compound & space group & system & method & formation enthalpy [eV atom⁻¹] & experimental value \\
\hline
Sr$_{5}$Mn$_{5}$O$_{13}$ & #83 & - & r2SCAN meta-GGA & -2.63 & - \\
YNiGa2 & Cmcm & - & r2SCAN meta-GGA & -0.69 & - \\
Ga4As3Se & I-42m & - & r2SCAN+rVV10 & -0.34 & - \\
Cs$_{3}$NbCl$_{8}$ & #186 & - & r2SCAN+rVV10 & -1.97 & - \\
CsYCdSe$_{3}$ & #63 & - & HSE06+D3 & -1.59 & - \\
LiMgGaF$_{6}$ & #102 & - & r2SCAN+rVV10 & -3.34 & - \\
CaSc2Cu9 & R-3m & - & r2SCAN meta-GGA & -0.17 & - \\
ScCoSn & Pnma & no spin & r2SCAN meta-GGA & -0.41 & - \\
triclinic Mn$_{4}$Al$_{11}$ & - & - & r2SCAN meta-GGA & -0.22 & formation enthalpy -318.1 kJ/mol, or -0.2198 eV/atom \\
Mg2PtAl & P63/mmc & - & r2SCAN meta-GGA & -0.76 & - \\
ordered Mg$_{0.125}$Zn$_{0.875}$SnAs$_{2}$ & #82 & - & HSEsol & -0.26 & - \\
La$_{4}$Pt$_{2}$Bi & #122 & - & r2SCAN meta-GGA & -1.05 & - \\